Simulation summary

Within r2SCAN meta-GGA, intermetallic AgAl [#10] is found to have an intrinsic resistivity at 300 K of 9.3 μΩ cm.
δ-SnAu was studied in r2SCAN meta-GGA, where its intrinsic resistivity at 300 K equals 11.8 μΩ cm. In the lab, it shows a resistivity of 8 μΩ cm (298 K).
Within DFT (PBEsol), the palladium zinc selenide Pd₅ZnSe [#123] is found to have an intrinsic resistivity at 300 K of 25.6 μΩ cm.
Within DFT (PBEsol), the strontium aluminum silicide SrAlSi [#129] (at the lattice parameters of CaAlSi) is found to have an intrinsic resistivity at 300 K of 29.7 μΩ cm.
intermetallic LaAuZn₂Al [#44] was studied in DFT (PBEsol), where its intrinsic resistivity at 300 K equals 33.1 μΩ cm.
Within r2SCAN meta-GGA, the zirconium titanium niobium nitride Zr₂TiNbN₄ [#156] is found to have an intrinsic resistivity at 300 K of 49.2 μΩ cm.
intermetallic ScNiAl [#189] was studied in r2SCAN meta-GGA, where its intrinsic resistivity at 300 K equals 35.9 μΩ cm.
intermetallic Ni₂CuAl [#123] was studied in DFT (PBEsol), where its intrinsic resistivity at 300 K equals 8.8 μΩ cm.
intermetallic MgPd₂Ag [#123] (at the lattice parameters of MgPd₂Zn) was studied in r2SCAN meta-GGA, where its intrinsic resistivity at 300 K equals 2.6 μΩ cm.
Within r2SCAN meta-GGA, intermetallic Nb₃Ta [#225] is found to have an intrinsic resistivity at 300 K of 18.2 μΩ cm.
intermetallic TaNbZnNi [#99] was studied in DFT (PBEsol), where its intrinsic resistivity at 300 K equals 32.8 μΩ cm.
Sc6Ga2N [Fm-3m] was studied in DFT (PBEsol), where its intrinsic resistivity at 300 K equals 50.4 μΩ cm.
Within DFT (PBEsol), Hf4ZnCu [P4/mmm] is found to have an intrinsic resistivity at 300 K of 46.7 μΩ cm.
intermetallic LaZn₃Ga [#107] was studied in DFT (PBEsol), where its intrinsic resistivity at 300 K equals 17.2 μΩ cm.
PtSbSe [#31] was studied in DFT (PBEsol), where its intrinsic resistivity at 300 K equals 32.1 μΩ cm.
Lu2Rh2Sb [Immm] was studied in DFT (PBEsol), where its intrinsic resistivity at 300 K equals 31.0 μΩ cm.
Within r2SCAN meta-GGA, the yttrium ruthenium palladium silicide YRuPdSi₂ [#119] is found to have an intrinsic resistivity at 300 K of 21.9 μΩ cm.
Within DFT (PBEsol), W₂YSi₂C [#123] is found to have an intrinsic resistivity at 300 K of 40.6 μΩ cm.
intermetallic LaYGaZn [#216] was studied in DFT (PBEsol), where its intrinsic resistivity at 300 K equals 71.0 μΩ cm.
Lu₃SeS₂ [#164] was studied in r2SCAN meta-GGA, where its intrinsic resistivity at 300 K equals 49.0 μΩ cm.
Within DFT (PBEsol), intermetallic TaTi₄Al₅ [#123] is found to have an intrinsic resistivity at 300 K of 21.6 μΩ cm.
Within DFT (PBEsol), the niobium phosphide NbP [#62] is found to have an intrinsic resistivity at 300 K of 53.6 μΩ cm. When NbP (I41md) is measured, the resistivity is 73 μΩ cm (300 K).
Within DFT (PBEsol), MgCu2Zn4 [I4/mmm] is found to have an intrinsic resistivity at 300 K of 8.4 μΩ cm.
the barium rhodium iridium silicide BaRhIrSi₂ [#119] was studied in DFT (PBEsol), where its intrinsic resistivity at 300 K equals 18.5 μΩ cm.
Within r2SCAN meta-GGA, intermetallic Pt₂AgCu [#99] is found to have an intrinsic resistivity at 300 K of 7.3 μΩ cm.
intermetallic BaSrPdMg [#160] was studied in r2SCAN meta-GGA, where its intrinsic resistivity at 300 K equals 42.1 μΩ cm.
Within DFT (PBEsol), trigonal BaSi₂ [#164] (pressure: 2 GPa) is found to have an intrinsic resistivity at 300 K of 25.2 μΩ cm.
the titanium molybdenum nitride TiMoN₂ [#174] was studied in DFT (PBEsol), where its intrinsic resistivity at 300 K equals 29.9 μΩ cm.
intermetallic Ba₃Ca [#25] was studied in DFT (PBEsol) (remark: doubtful), where its intrinsic resistivity at 300 K equals 111.0 μΩ cm.
intermetallic TaPt₂Cu [#139] was studied in r2SCAN meta-GGA, where its intrinsic resistivity at 300 K equals 29.0 μΩ cm.
Within DFT (PBEsol), the niobium vanadium silicide NbV₂Si₆ [#21] is found to have an intrinsic resistivity at 300 K of 42.4 μΩ cm.
Within r2SCAN meta-GGA, intermetallic La₂Ag₃NiAl₂ [#156] (at the lattice parameters of La₂Pd₃NiAl₂) is found to have an intrinsic resistivity at 300 K of 43.1 μΩ cm.